DFT results

[GGA-PBE] Heusler Co2MnGa (Fm-3m), +1.5% uniaxial strain along [110]: electronic density of states near the Fermi level (within about 0.2 eV) = 0.598 states/eV per atom, Fermi-surface average of v_F = 1.927 10⁵ m/s, near-E_F spin polarization = 66.13 %, largest atomic spin magnetic moment = 2.753 μ_B, strain energy = 1.792 meV per atom, applied uniaxial stress (σ > 0 for tension) = 3.413 GPa [experimental value: unstrained Co2MnGa (L21, Fm-3m): ordered moment = 3 μB (for Mn)]
[GGA-PBE] Si2N2O (#36), +1.2% biaxial strain in the (010) plane: average volume per atom = 12 Å³ per atom [experimental value: unstrained Si2N2O (Cmc21): volume = 11.70 Å³/atom (diffraction)]
[rev-vdW-DF2] HfMoNbSe6 (#156): volumetric mass density = 7.064 g/cm3, average nearest-neighbor distance = 2.612 Å, length of lattice vector a = 3.514 Å, lattice parameter c = 18.48 Å, average distance from the Mo site to its 6 nearest neighbors = 2.583 Å
[GGA-PBEsol] CoNi (#221) (remark: doubtful: the cell is unstable against strain in DFT): elastic constant C11 = 138.4 GPa, elastic constant C12 = 267.7 GPa, elastic constant C44 = 157.5 GPa
[GFN1-xTB (tight binding)] ordered Hf0.25Ti0.75N (#12), -3% biaxial strain in the (100) plane: average volume per atom = 9 Å³ per atom
[PET-OMAD-S (machine-learned potential)] ordered Sc0.5Ga0.5N (#166): elastic constant C44 = 77.63 GPa
[PBE0] cubic Rb2MnF6: calculated E_gap = 6.4 eV
[GGA-PBE] AlB2-type VB2 (#191), -3% biaxial strain in the (0001) plane: relative change in the (0001) interplanar spacing = 1.713 %
[GGA-PBEsol] MgAg2In (#225): calculated E_gap = 0.0 eV
[PBE+D3(BJ)] BiTeCl (#186) (remark: without LO-TO splitting): ω_max(Γ) = 194 cm^-1
[GGA-PBEsol] anatase VO2 (I41/amd), on the lattice of TiO2: net spin moment = 0.3 μ_B/atom
[GGA-PBEsol] Ga6AlSb7 (Imm2): calculated direct band gap = 0.182 eV
[PBE+D3(BJ)] TiSnSe4 (#156), +2% biaxial strain in the (0001) plane, other dimensions held: average nearest-neighbor distance = 2.655 Å, d_min(Se–first shell) = 2.599 Å, longest Se–X distance (X = first-shell neighbor) = 2.710 Å
[LDA (VWN)] orthorhombic MnCoSi: electronic density of states near the Fermi level (within about 0.4 eV) = 0.781 states/eV per atom, near-E_F spin polarization = -18.25 %, largest atomic spin magnetic moment = 2.769 μ_B [experimental value: ordered moment = 2.6 μB (for Mn, at 4.2 K, by neutron diffraction)]
[r²SCANh] Cd2Zn2S3Se (R3m), +3% uniaxial strain along [0001], other dimensions held: calculated E_gap = 1.3 eV
[EAM (force field)] PtCoPd (#107): average volume per atom = 14 Å³ per atom